Task: estimate the r²SCAN+rVV10 result for orthorhombic Ta$_2$NiSi$_2$ (Immm).
Answer: electronic DOS in a window of about ±0.2 eV centered on the Fermi energy 0.219 states/eV per atom

Q: What does PBEsol give for B1 HfN (ε_[111] = +0.8%, uniaxial)?
A: The electronic DOS in a window of about ±0.2 eV centered on the Fermi energy is 0.301 states/eV per atom, the average Fermi velocity is 10.94 10⁵ m/s, the ħω_p (directional average) is 9.274 eV, the in-plane Drude plasma frequency is 9.239 eV, the ħω_p,c is 9.341 eV and the ρ$_{0λ}$ averaged over transport directions is 6.517 10⁻¹⁶ Ω m².
When HfN (Fm-3m) is measured, the plasma energy is 8.01 eV (film, 295 K, Drude-Lorentz fit to published optical spectra) and the plasma energy is 7.3 eV (film, 295 K, Drude-Lorentz fit to published optical spectra).

Q: What does r²SCAN+D3(BJ)-ATM+SOC give for monoclinic TiTa$_4$Mo (C2/m) (ε_[100] = -1.5%, uniaxial)?
A: The electronic DOS in a window of about ±0.2 eV centered on the Fermi energy is 1.204 states/eV per atom, the total energy per atom referenced to zero strain is 2.151 meV atom⁻¹ and the stress along the uniaxial loading direction (positive for tension) is -2.681 GPa.

Task: estimate the vdW-DF2 result for rhombohedral CrMo$_3$Ru$_2$ (R$\bar{3}$m) (+2.4% isotropic strain within the (11$\bar{2}$0) plane).
Answer: electronic DOS in a window of about ±0.2 eV centered on the Fermi energy 0.850 states/eV per atom, total energy per atom referenced to zero strain 19.16 meV atom⁻¹ and mean biaxial stress (tension positive) 7.629 GPa

Task: estimate the MS-PBEl result for trigonal TaWSi$_2$C$_4$ (P3m1).
Answer: electronic DOS in a window of about ±0.2 eV centered on the Fermi energy 0.295 states/eV per atom

Task: estimate the r²SCAN+SOC result for Cu3AuAl4 (P4/mmm) (on the lattice of Rh3AuAl4).
Answer: electronic DOS in a window of about ±0.2 eV centered on the Fermi energy 0.249 states/eV per atom

Q: What does WC give for tetragonal Cd$_2$SeTe (P4/nmm)?
A: The electronic DOS in a window of about ±0.2 eV centered on the Fermi energy is 0.329 states/eV per atom.

Q: What does r²SCAN+D3(BJ) give for Sn2TaSe4Te2 (C2/m) (-0.5% biaxial strain in the (001) plane)?
A: The electronic DOS in a window of about ±0.2 eV centered on the Fermi energy is 0.316 states/eV per atom.

Q: What does SCAN+rVV10 give for hexagonal Ti$_4$AlSnC$_2$ (P$\bar{6}$m2)?
A: The electronic DOS in a window of about ±0.2 eV centered on the Fermi energy is 0.342 states/eV per atom.

Q: What does r2SCAN give for tetragonal TaWGeSi$_3$ (P4mm) ((100) plane strained biaxially by +1.6%, remaining dimensions unchanged)?
A: The electronic DOS in a window of about ±0.2 eV centered on the Fermi energy is 0.225 states/eV per atom, the total energy per atom referenced to zero strain is 10.62 meV atom⁻¹ and the mean biaxial stress (tension positive) is 7.199 GPa.

Task: estimate the r²SCAN+SOC result for tetragonal PtAu$_2$Zn$_3$ (P4/mmm).
Answer: electronic DOS in a window of about ±0.2 eV centered on the Fermi energy 0.281 states/eV per atom

Task: estimate the r²SCAN+SOC result for tetragonal Nb$_5$Ru (P4/mmm).
Answer: electronic DOS in a window of about ±0.2 eV centered on the Fermi energy 0.768 states/eV per atom

Task: estimate the BEEF-vdW result for tetragonal Lu$_3$Ni$_2$Au (P4/mmm).
Answer: electronic DOS in a window of about ±0.2 eV centered on the Fermi energy 0.669 states/eV per atom, shear modulus (VRH average) 37.77 GPa, VRH Young's modulus 99.29 GPa, c$_{11}$ 133.0 GPa, c$_{12}$ 67.63 GPa and c$_{13}$ 64.43 GPa

Q: What does r2SCAN give for cubic CuHf$_3$N$_4$ (Pm$\bar{3}$m)?
A: The electronic DOS in a window of about ±0.2 eV centered on the Fermi energy is 0.283 states/eV per atom, the shear modulus (VRH average) is 155.1 GPa, the VRH Young's modulus is 391.8 GPa, the c$_{11}$ is 518.2 GPa, the c$_{12}$ is 154.2 GPa and the c$_{44}$ is 139.4 GPa.

Q: What does WC give for cubic ZrRuSe (F$\bar{4}$3m) (lattice fixed to that of ZrRuTe)?
A: The electronic DOS in a window of about ±0.2 eV centered on the Fermi energy is 0.298 states/eV per atom and the average Fermi velocity is 2.510 10⁵ m/s.

Q: What does BEEF-vdW give for tetragonal IrNiSn$_4$ (P4/mmm) (lattice fixed to that of CoNiSn$_4$)?
A: The electronic DOS in a window of about ±0.2 eV centered on the Fermi energy is 0.351 states/eV per atom.